Computed values

Formula; Space group; System; experimental value; Functional; Remark; Result
Mg2ZnO3; P-3m1; (10-10) surface, 7.8 Å film; -; HSE06; -; E_vac − E_VBM 4.97 eV
Li2GaAlO4; C2/m; -; -; LDA; doubtful; reciprocal of the direction-averaged inverse hole effective mass 1.176 m0
CdSn2Te3; P-3m1; neutral Cd interstitial, 24-atom cell, from the pure elements; -; PET-OMAD-S (machine-learned potential); -; energy of formation 1.20 eV
fcc Ca; Fm-3m; (110) surface, 9.6 Å film; -; PBEsol; doubtful; "average distance from each atom to its closest neighbor 3.810 Å; shortest interatomic distance d_min 3.807 Å"
ordered Ta₀.₂₅Nb₀.₇₅O₂; Cmmm, orthorhombic; Cl_O (site 2 of 3), 1 in 16; -; PBE; -; "lattice parameter a 6.820 Å; cell length b 7.239 Å; c-axis lattice parameter 6.063 Å; average distance from the dopant site to its 3 nearest neighbors 2.518 Å; relative change in mean atomic volume 3.911 %"
AlCuTe₂(110) surface; I-42d, tetragonal; 8.5 Å film; -; HSE06; -; electron affinity χ 4.01 eV
ordered Al₀.₇₅In₀.₂₅Sb₀.₇₅As₀.₂₅; R3m, rhombohedral; -; -; HSE06+D3(BJ); -; calculated band gap 1.14 eV
FeB-type LaSi; Pnma; (001) surface, 8.9 Å film; bulk LaSi (Pnma): band gap = 0 eV (metallic, no gap); PBE+D3; -; calculated band gap 0.00 eV
BLaNiP(100) surface; P4/nmm, tetragonal; 6.0 Å film; -; r2SCAN; -; WF 3.44 eV
ordered Mg₀.₂₅Cd₀.₂₅Zn₀.₁₂₅Hg₀.₃₇₅Te; Cm, monoclinic; -; -; r2SCAN; -; formation energy from the elements -0.54 eV/atom
fcc Ni; -; -; volume = 10.94 Å³/atom (293 K, diffraction); PBE; -; mean atomic volume 10.9 Å^3/atom
GeSi₉Sn₂; Fmm2, orthorhombic; -; -; PBE; -; formation energy from the elements 0.17 eV/atom
1T-Se₂Ti; -; Cuᵢ⁰, 27-atom cell, from the pure elements; -; LDA; doubtful: it includes the strain energy of another functional's geometry; energy of formation -0.14 eV
N₃TiVZr(11-20) surface; P3m1, trigonal; 9.1 Å film; -; r2SCAN; -; surface energy per unit area 2.39 J/m^2
ordered ZnSe₀.₅Te₀.₅(11-20) surface; P3m1, trigonal; 4.1 Å film; -; PW91; -; E_vac − E_VBM 5.74 eV
HfO₄V; Cmmm, orthorhombic; -; -; r2SCAN; -; mean atomic volume 11.2 Å^3/atom